First-principles data

## w-BN (space group P63mc)
optB88-vdW results
cell volume per atom: 6.1 Å³/atom
measured: BN (F-43m): volume = 5.91 Å³/atom (diffraction)

## Ag2 Ba1 Ca1 Cd2 (space group P-3m1)
DFT (LDA) results
cell volume per atom: 25.4 Å³/atom

## CaMgRh2N2 (space group P4/mmm)
DFT-PBEsol results
cell volume per atom: 14.1 Å³/atom

## Al2 Ba1 Sn3 (space group P6/mmm)
r²SCAN+SOC results
cell volume per atom: 28.2 Å³/atom

## Y2O2Te (space group I4/mmm), at 10 GPa
DFT-PBEsol results
cell volume per atom: 16.9 Å³/atom

## Pd1 Pt1 (space group Pmmn)
DFT-r2SCAN results
cell volume per atom: 15.1 Å³/atom

## Cs1 Na1 Sb2 Sn2 (space group P-3m1)
DFT-r2SCAN results
cell volume per atom: 35.9 Å³/atom

## sulphur (space group C222_1)
rVV10 results
cell volume per atom: 24.6 Å³/atom
measured: S (Fddd): volume = 25.52 Å³/atom (diffraction)

## As2 La3 S1 (space group P-3m1)
DFT-HSE06 results
cell volume per atom: 28.1 Å³/atom

## Ge1 Hg1 O3 (space group R-3c)
BEEF-vdW results
cell volume per atom: 11.3 Å³/atom

## Ga4 In1 Mg1 Se8 (space group F-43m)
DFT-HSE06 results
cell volume per atom: 23.5 Å³/atom

## As2 Ge1 In2 Sn1 (space group P1)
DFT-r2SCAN results
cell volume per atom: 25.8 Å³/atom